{"formula": "wurtzite AlAs", "xc": "MACE-MPA-0 (machine-learned potential)", "remark": "without LO-TO splitting", "highest phonon wavenumber at q = 0 (without LO–TO splitting) [cm-1]": 327, "measured": "AlAs (zinc blende, F-43m): highest zone-centre phonon = 363 cm⁻¹ (Raman)"}
{"formula": "rhombohedral SiGe", "sg": "No. 166", "case": "biaxially strained by +0.75% in the (0001) plane", "xc": "optB88-vdW", "remark": "doubtful: the gap is so narrow that the bands may be inverted", "orientationally averaged effective hole mass (harmonic average) [mₑ]": 0.066}
{"formula": "Ni2OS", "sg": "P3m1", "xc": "MACE-MPA-0 (machine-learned potential)", "C44 [GPa]": 25.74, "Poisson's ratio (Voigt–Reuss–Hill average)": 0.277, "polycrystalline P-wave velocity [km/s]": 4.866, "polycrystalline transverse sound velocity [km/s]": 2.701, "Debye temperature derived from elastic moduli [K]": 358.6}
{"formula": "tetragonal La2CoNbS6", "sg": "No. 123", "xc": "WC", "remark": "doubtful", "total magnetic moment per atom [μ_B/atom]": 0.05}
{"formula": "orthorhombic Au2AgIn", "sg": "No. 25", "case": "under +1.2% shear between [001] and [100]", "xc": "PET-OMat-S (machine-learned potential)", "elastic strain energy [meV/atom]": 0.237, "τ_shear [GPa]": 0.326}
{"formula": "trigonal HgZnSSe", "sg": "No. 156", "case": "biaxially strained by +0.8% in the (0001) plane", "xc": "PBEsol", "lattice parameter along the a axis [angstrom]": 4.076, "unit-cell parameter c [angstrom]": 13.41, "mass density [g cm⁻³]": 6.487, "nearest-neighbor distance averaged over all atoms [angstrom]": 2.454, "minimum distance from Hg to its nearest neighbors [angstrom]": 2.518, "longest Hg bond length in the first coordination shell [angstrom]": 2.629}
{"formula": "InGaP2", "sg": "P-4m2", "case": "on the lattice of InGaAs2", "xc": "HSEsol", "calculated band-gap energy [eV]": 1.00, "measured": "unstrained InGaP2 (phase not stated): band gap = 1.8 eV"}
{"formula": "tetragonal Mn2PdZn", "sg": "No. 123", "case": "biaxially strained by +2.4% in the (001) plane", "xc": "PBEsol", "remark": "not the ground state", "total magnetic moment per atom [μ_B/atom]": 1.95}
{"formula": "monoclinic PtNiSi2", "sg": "No. 4", "case": "biaxially strained by +2% in the (001) plane", "xc": "PBEsol", "D(E) averaged from about 0.4 eV below to about 0.4 eV above EF [states/eV per atom]": 0.296, "⟨σ∥⟩ (tension positive) [GPa]": 3.661}
{"formula": "orthorhombic Fe3CoPt3Ni5", "sg": "No. 25", "xc": "EAM (force field)", "remark": "without LO-TO splitting", "highest phonon wavenumber at q = 0 (without LO–TO splitting) [cm-1]": 279}
{"formula": "CsCl-type RbBr", "sg": "Pm-3m", "case": "+2.25% uniaxial strain along [110]", "xc": "SevenNet-l3i5+D3(BJ) (machine-learned potential)", "frequency of the lowest Γ-point optical mode (negative values denote imaginary frequencies) [cm-1]": 64.27}
{"formula": "hexagonal WMoS4", "sg": "No. 187", "case": "(0001) biaxial strain, ε∥ = +2%, ε⊥ = 0", "xc": "mBJ", "calculated band-gap energy [eV]": 0.65, "measured": "unstrained WMoS4 (alloy, P63/mmc): band gap = 1.4 eV (photoluminescence at ambient conditions)"}